First-principles data

Compound  Symmetry  Theory  Atomic volume [Å³ per atom]  lab value
CdZn<sub>2</sub>Mg<sub>3</sub>Te<sub>6</sub>  P31m  r²SCAN  32.2  -
HfGeTi2O8  P3  PBEsol+U  24.7  -
Bi<sub>2</sub>O<sub>2</sub>Se (bismuth oxyselenide)  I4/mmm  SevenNet-0 (machine-learned potential)  19.1  volume 18.49 Å³/atom (diffraction)
AgNa<sub>3</sub>O  Pm-3m  SevenNet-l3i5+D3(BJ) (machine-learned potential)  20.1  -
Sn<sub>2</sub>SiGeO<sub>8</sub>  Immm  LDA  10.1  -
InGaAsBi  R3m  PET-OMAD-S (machine-learned potential)  29.8  -
2H-WSSe  -  r2SCAN+rVV10  19.3  -
Pd (palladium)  -  MEAM (force field)  14.7  volume 14.75 Å³/atom (diffraction)